Computed values

alpha-CuInSe2
functional: DFT-r2SCAN
volume: 24.6 A^3/atom
lab value: volume 24.30 Å³/atom (293 K, diffraction)

rhombohedral La2TeS [R-3m]
functional: DFT-HSE06
volume: 29.3 A^3/atom

TaGe2 [I4/mmm]
functional: MACE-MPA-0 (machine-learned potential)
volume: 16.6 A^3/atom
lab value: TaGe2 (P6222): volume 15.79 Å³/atom (diffraction)

trigonal Ga2BP3 [P3m1], -2.25% (0001) biaxial strain
functional: MS2
volume: 17.0 A^3/atom

V3Zn6Al2Ga [C2/m], at 2 GPa
functional: BEEF-vdW
volume: 14.1 A^3/atom

GeSi3 [I-42d], -3% uniaxial strain along [100]
functional: DFT-HSE06
volume: 20.4 A^3/atom

tetragonal LaBi2O4Br [P4/mmm]
functional: vdW-DF3-opt1
volume: 18.2 A^3/atom

tetragonal Hf2Si [I4/mcm], +2.4% (001) biaxial strain
functional: DFT-r2SCAN
volume: 19.2 A^3/atom

monoclinic Sn2Si3C3 [Pm], -0.5% (100) biaxial strain
functional: DFT-HSE06
volume: 14.9 A^3/atom

orthorhombic BaLa2Zn2 [Cmmm]
functional: DFT-PBEsol
volume: 30.5 A^3/atom

RuTiAl [I4mm]
functional: DFT-HSE06
volume: 14.5 A^3/atom

Zr2TiAu [P4/mmm], -1.6% biaxial strain in the (100) plane
functional: DFT-PBEsol
volume: 19.1 A^3/atom

GeBi4Te7 [P-3m1], -0.8% uniaxial strain along [11-20]
functional: GFN1-xTB (tight binding)
volume: 28.8 A^3/atom

NaCaBN2 [I-4m2]
functional: DFT-PBEsol
volume: 17.5 A^3/atom

trigonal CsRbTeF6 [P3], +0.5% (0001) biaxial strain
functional: r²SCAN+SOC
volume: 18.9 A^3/atom

tetragonal TiNbAu [P4/nmm], +1.6% uniaxial deformation along [100]
functional: r²SCAN+rVV10
volume: 17.1 A^3/atom